First-principles data

We ran r2SCAN, at 300 K with vibrations on Au2Mo3N2 (P6_3/mmc) and found that its phonon-corrected volume V at 300 K from the r2SCAN meta-GGA is 13.08 Å3/atom.
When ZnIrNbMg (F-43m) is calculated with r2SCAN, at 300 K with vibrations, the phonon-corrected volume V at 300 K from the r2SCAN meta-GGA is 15.45 Å3/atom.
We ran r2SCAN, at 300 K with vibrations on V2CuO6 (P2_1/c) and found that its phonon-corrected volume V at 300 K from the r2SCAN meta-GGA is 13.01 Å3/atom.
We ran r2SCAN, at 300 K with vibrations on PdW2Ta (P4/nmm) and found that its phonon-corrected volume V at 300 K from the r2SCAN meta-GGA is 16.18 Å3/atom.
When GaLiO2 (I-42d) is calculated with r2SCAN, at 300 K with vibrations, the phonon-corrected volume V at 300 K from the r2SCAN meta-GGA is 10.89 Å3/atom. As measured, GaLiO2 (Pna21) has a volume of 10.75 Å³/atom (diffraction).
When Nb3N5 (Cmcm) is calculated with r2SCAN, at 300 K with vibrations, the phonon-corrected volume V at 300 K from the r2SCAN meta-GGA is 12.95 Å3/atom.
We ran r2SCAN+rVV10, at 300 K with vibrations on Cs2GeSe3 (C2/m) and found that its phonon-corrected volume V at 300 K from the r2SCAN meta-GGA is 37.89 Å3/atom.
When Zr2Sc4YCsN8 (R-3m) is calculated with r2SCAN, at 300 K with vibrations, the phonon-corrected volume V at 300 K from the r2SCAN meta-GGA is 13.53 Å3/atom.